Formula, Symmetry, Case, experiment, Theory, Remark, Volume per atom [Å³ per atom]
orthorhombic Al2ZnCu3, "Imma, No. 74", -, -, SevenNet-l3i5 (machine-learned potential), doubtful: it relaxed to a cell whose proportions differ from the given one's by over 8%, 13.2
NiAs-type SnIr, -, -, volume 19.05 Å³/atom (diffraction), r2SCAN, -, 19.5
tetragonal Pd2PuSi2, "I4/mmm, No. 139", -, -, MACE-MPA-0 (machine-learned potential), -, 17.4
orthorhombic Ni3Cu3V2, "Pmmm, No. 47", +1.2% uniaxial strain along [010], -, PET-OMat-S (machine-learned potential), doubtful: it relaxed to a cell whose proportions differ from the given one's by over 8%, 12.1
tetragonal NbKRb2O4, "I-42m, No. 121", -, -, HSE06, -, 23.7
Li2SrO2, P-3m1, -, -, MACE-MPA-0 (machine-learned potential), -, 12.3
rhombohedral Ti2W3Si2C7, "R3m, No. 160", -, -, PET-OMat-S (machine-learned potential), -, 12.3
YbOCl, R-3m, -2% uniaxial strain along [11-20], -, rev-vdW-DF2, -, 18.0
α-cristobalite SiO2, P41212, -, volume 14.35 Å³/atom (diffraction), rigid-ion Morse (force field), -, 13.3
C8H10N2O6, P1, +1.2% uniaxial strain along [100], "unstrained C8H10N2O6 (P1): volume 9.63 Å³/atom (293 K, diffraction)", PET-MAD-S 1.6+D3(BJ) (machine-learned potential), -, 9.0
monoclinic RuMoTa4C2N4, "Cm, No. 8", +0.5% biaxial strain in the (001) plane, -, r2SCAN, -, 11.6
orthorhombic cesium orthovanadate (Cs3VO4), "Imm2, No. 44", -, -, HSE06, -, 24.5
hexagonal CuCo3, "P6_3/mmc, No. 194", -, -, PET-OMat-S (machine-learned potential), -, 11.1
hexagonal GaAuO2, "P6_3/mmc, No. 194", -, -, PBEsol, -, 12.0
monoclinic Hf3S5Se, "Cm, No. 8", -, -, HSE06+D3, -, 23.3
V8Zn, I4/mmm, -0.5% uniaxial strain along [100], -, PBEsol, -, 13.0